Ba2Cd2As3 (C2/m): calculated and measured properties

Volume: calculated: r2SCAN+rVV10 28.64 Å³/atom; HSEsol 28.05 Å³/atom | lab: 28.50 Å³/atom (170 K, diffraction)